First-principles data

* TaSiGe2 (space group P-4m2): DFT (r2SCAN) theoretical electronic band gap 0.00 eV
* CaFCl (space group F$\bar{4}$3m, No. 216): DFT (LDA) lowest optical phonon frequency at Γ (imaginary shown as negative) 136.2 1/cm
* TiGeO4 (space group P-421m): DFT-PBE formation energy from the elements -2.29 eV per atom
* h-ScN (space group P6$_{3}$/mmc, No. 194): RPBE lowest optical phonon frequency at Γ (imaginary shown as negative) 200.4 1/cm
* Al$_{2}$GaIn$_{2}$P$_{5}$ (space group Cm, No. 8), biaxial ε$_{∥}$ = +2.25%, (100) plane: DFT-PBEsol distance from indium to the furthest atom in its first coordination sphere 2.578 Å, lattice strain perpendicular to the (100) planes -1.536 %
* ScInH2F2 (space group R3m): revTPSS (remark: doubtful: it includes the strain energy of another functional's geometry) formation energy from the elements -1.47 eV per atom
* dyscrasite (Ag$_{3}$Sb) (space group Pmm2, No. 25): DFT (r2SCAN) atomic volume 19.7 Å^3/atom; vs experiment: volume 18.69 Å³/atom (diffraction)
* B$_{3}$P$_{2}$As (space group P3m1, No. 156): MACE-MPA-0 (machine-learned potential) formation energy from the elements -0.27 eV per atom
* MnMgS$_{2}$ (space group C2/m, No. 12), +2.25% shear deformation between [001] and [010]: DFT-PBE net magnetic moment μ 0.00 Bohr magnetons per atom
* WMo$_{2}$Hf$_{3}$C$_{3}$N$_{3}$ (space group P31m, No. 157), biaxial ε$_{∥}$ = -2%, (0001) plane: MACE-MPA-0 (machine-learned potential) atomic volume 11.0 Å^3/atom
* GaSe, isolated sheet, uniaxial strain of +0.5% parallel to the shortest primitive vector: DFT (LDA) (remark: doubtful) hole effective mass (harmonic mean over directions) 3.053 m_e
* PdPt3 (space group Pm-3m), +2.4% shear strain between [110] and [001]: EAM (force field) energy difference ΔE with respect to the unstrained lattice 2.206 meV per atom, tangential stress 1.956 GPa
* zinc-blende SiC, uniaxial strain ε = -1.2% along [001]: GFN1-xTB (tight binding) electron effective mass m* 0.43 m_e; vs experiment: unstrained SiC (3C, F-43m): electron mass 0.32 m_e (conductivity)
* Ni$_{2}$Rb$_{3}$KO$_{4}$ (space group Amm2, No. 38): DFT (r2SCAN) net magnetic moment μ 0.40 Bohr magnetons per atom
* SnSiO$_{4}$ (space group Pmmm, No. 47), under 20 GPa pressure: PBE+D3(BJ) electron effective mass m* 0.29 m_e
* AlGa$_{2}$P$_{3}$ (space group P3m1, No. 156), uniaxial [0001] strain of +2%, laterally clamped: DFT-PBEsol mean nearest-neighbour distance 2.370 Å, shortest center-to-vertex distance in the Al coordination polyhedron 2.371 Å, distance from aluminum to the furthest atom in its first coordination sphere 2.398 Å
* FeMn$_{5}$Ge$_{2}$ (space group Amm2, No. 38): DFT-PBEsol N(E) within ~0.2 eV of E$_{F}$ 0.821 states/eV per atom, spin polarisation near the Fermi level 23.03 %, largest single-site spin moment (m$_{max}$) 1.610 μB
* ReMoS$_{2}$Se$_{2}$, isolated sheet, under an in-plane biaxial strain of +0.8%: DFT-PBEsol N(E) within ~0.2 eV of E$_{F}$ 0.563 states/eV per atom
* fcc Ni: DFT-PBE N(E) within ~0.2 eV of E$_{F}$ 1.548 states/eV per atom, ⟨v$_{F}$⟩ 3.024 10⁵ m/s, spin polarisation near the Fermi level -78.38 %, largest single-site spin moment (m$_{max}$) 0.643 μB; vs experiment: ordered moment 0.6 μB (for Ni, reduced to saturation at 0 K)
* beta-Li$_{3}$N, (10$\bar{1}$0) biaxial strain, ε$_{∥}$ = +2.25%, ε$_{⊥}$ = 0: MACE-MPA-0 (machine-learned potential) energy difference ΔE with respect to the unstrained lattice 4.209 meV per atom, average in-plane normal stress (+ tensile, − compressive) 3.115 GPa
* Ni3PtSeTe3 (space group P3m1): DFT-PBE theoretical electronic band gap 0.00 eV
* Mn$_{2}$SSe (space group P3m1, No. 156): WC (remark: not the ground state; doubtful) N(E) within ~0.2 eV of E$_{F}$ 0.409 states/eV per atom, spin polarisation near the Fermi level -39.25 %
* YSc2Al2N5 (space group Imm2): AM05 theoretical E$_{g}$^dir 0.774 eV
* GaHg$_{2}$Ni$_{3}$ (space group P4/mmm, No. 123), uniaxial strain ε = +1.5% along [110]: DFT-PBE atomic volume 14.8 Å^3/atom